DFT results

crystal; space group; system; experiment; functional; remark; result
TiVSi4; C2/m; neutral v_Si defect (next to 4 Si, 1 Ti and 3 V), 36 atoms per supercell; -; HSE12; -; density of states N(E) averaged over approximately EF ± 0.4 eV 0.209 states/eV per atom
Ta4AlSi; I422; W_Ta defect, substituted fraction x = 1/16; -; r²SCAN; -; density of states N(E) averaged over approximately EF ± 0.4 eV 0.576 states/eV per atom
Hf3NbMo2N6; R3; Zr_Hf defect (site 3 of 3), substituted fraction x = 1/12; -; SCAN+rVV10; -; density of states N(E) averaged over approximately EF ± 0.4 eV 0.266 states/eV per atom
NbW3S5Te3; P3m1; neutral Te vacancy (site 3 of 3), 36-atom cell; -; LDA; -; density of states N(E) averaged over approximately EF ± 0.4 eV 0.196 states/eV per atom
Pd13Ag3; Amm2; Li_Pd defect (site 5 of 7), substituted fraction x = 1/26; -; HSE06; -; density of states N(E) averaged over approximately EF ± 0.4 eV 0.901 states/eV per atom
L12 Ni3Sn; -; Cu_Ni defect, substituted fraction x = 1/24; -; WC; -; density of states N(E) averaged over approximately EF ± 0.4 eV 0.693 states/eV per atom
TaNb3Ir5; Imm2; -; -; r²SCAN+SOC; doubtful: the cells may differ in a second way, such as a distortion that only some of them made, so their differences needn't come from the stated change; density of states N(E) averaged over approximately EF ± 0.4 eV 0.574 states/eV per atom
VCrPd14; P4/mmm; neutral Pd vacancy (site 3 of 5), 32-atom cell; -; HSE12s; -; "density of states N(E) averaged over approximately EF ± 0.4 eV 0.463 states/eV per atom; spin polarization near EF 47.93 %; maximum site-projected spin moment 3.745 μ_B"
Sn2Ge3; Cm; -; -; GGA-PBEsol; -; density of states N(E) averaged over approximately EF ± 0.4 eV 0.109 states/eV per atom
Ta4AlC3 MAX phase; -; Cl_C defect (site 1 of 2), 4.17% Cl doping; -; r²SCAN; -; density of states N(E) averaged over approximately EF ± 0.4 eV 0.317 states/eV per atom
Sr2Pd4AuGa3; P-4m2; -; -; GGA-PBEsol; -; density of states N(E) averaged over approximately EF ± 0.4 eV 0.465 states/eV per atom
Mn5FeNi4; P4/m; neutral Mn-on-Ni antisite, 30-atom cell; -; N12; doubtful: the cells may differ in a second way, such as a distortion that only some of them made, so their differences needn't come from the stated change; "density of states N(E) averaged over approximately EF ± 0.4 eV 1.076 states/eV per atom; spin polarization near EF -12.12 %"
MnAu3; Fmmm; neutral Mn-on-Au antisite (site 3 of 3), 32-atom cell; -; HISS; -; "density of states N(E) averaged over approximately EF ± 0.4 eV 0.216 states/eV per atom; spin polarization near EF -9.92 %; total spin magnetic moment of the cell 4.468 μ_B; maximum site-projected spin moment 4.648 μ_B"
Zr3W3Al2C4; P-3m1; vanadium replacing Zr (6-fold site), substituted fraction x = 1/12; -; SG4; -; density of states N(E) averaged over approximately EF ± 0.4 eV 0.380 states/eV per atom
Pt3Pd3Ge2Si; P3; neutral Si-on-Ge antisite (3-fold site), 27-atom cell; -; GGA-PBEsol; -; density of states N(E) averaged over approximately EF ± 0.4 eV 0.203 states/eV per atom
Sc3Pd2NiSn3; P-62m; neutral Sc_i defect, 27 atoms per supercell; -; r²SCAN; -; density of states N(E) averaged over approximately EF ± 0.4 eV 0.444 states/eV per atom
ErIr2Si2; I4/mmm; -; ordered moment 8.76 μB (for Er, neutron diffraction and Mössbauer study); r²SCAN; -; "density of states N(E) averaged over approximately EF ± 0.4 eV 0.634 states/eV per atom; spin polarization near EF -54.77 %; maximum site-projected spin moment 2.840 μ_B"
La2Zn5Sn; P21/m; -; -; r²SCAN+SOC; -; density of states N(E) averaged over approximately EF ± 0.4 eV 0.439 states/eV per atom
CaMg4Rh; Pmma; -; -; LDA; -; density of states N(E) averaged over approximately EF ± 0.4 eV 0.521 states/eV per atom
ScCrO4; I41/amd; vanadium replacing Cr, substituted fraction x = 1/6; -; HSE12; -; "density of states N(E) averaged over approximately EF ± 0.4 eV 0.000 states/eV per atom; total spin magnetic moment of the cell 5 μ_B; maximum site-projected spin moment 0.861 μ_B"
Zr3CoNi2Al3; P-62m; -; -; HSE06; -; density of states N(E) averaged over approximately EF ± 0.4 eV 0.451 states/eV per atom
MgY3Zn4; R-3m; -; -; r²SCAN; -; density of states N(E) averaged over approximately EF ± 0.4 eV 0.566 states/eV per atom
VPd6In; P4/mmm; -; -; TM; -; "density of states N(E) averaged over approximately EF ± 0.4 eV 0.670 states/eV per atom; spin polarization near EF 34.35 %; maximum site-projected spin moment 0.840 μ_B"
La6BiSb3Te2; P-1; neutral V_La defect (next to 3 Sb and 3 Te), 36 atoms per supercell; -; HSE06; -; density of states N(E) averaged over approximately EF ± 0.4 eV 0.234 states/eV per atom
Ti2WCu; P4/mmm; neutral V_Ti defect, 32 atoms per supercell; -; r²SCAN; -; density of states N(E) averaged over approximately EF ± 0.4 eV 0.955 states/eV per atom
PdTi2Ge2; P4/mbm; -; -; r²SCAN+rVV10; -; density of states N(E) averaged over approximately EF ± 0.4 eV 0.633 states/eV per atom
Mn3Ni; I4/mmm; -; -; GGA-PBEsol; doubtful; "density of states N(E) averaged over approximately EF ± 0.4 eV 1.149 states/eV per atom; spin polarization near EF 24.17 %; maximum site-projected spin moment 1.405 μ_B"
L12 Fe3Ga; Pm-3m; Pb_Ga defect, substituted fraction x = 1/8; -; r²SCAN; -; "density of states N(E) averaged over approximately EF ± 0.4 eV 0.462 states/eV per atom; spin polarization near EF -37.45 %; total spin magnetic moment of the cell 59.31 μ_B; maximum site-projected spin moment 2.648 μ_B"
La5SnGe2; Fmmm; -; -; r²SCAN; -; density of states N(E) averaged over approximately EF ± 0.4 eV 1.076 states/eV per atom
RbIn4; I4/mmm; neutral V_In defect (5-fold site), 25 atoms per supercell; -; HISS; -; density of states N(E) averaged over approximately EF ± 0.4 eV 0.340 states/eV per atom
PtAl5; I4/mcm; Ir substituting for Pt, 1 in 4; -; SCAN; doubtful; density of states N(E) averaged over approximately EF ± 0.4 eV 0.261 states/eV per atom
RuB; P-6m2; Ni substituting for Ru, 1 in 18; -; r²SCAN; -; density of states N(E) averaged over approximately EF ± 0.4 eV 0.328 states/eV per atom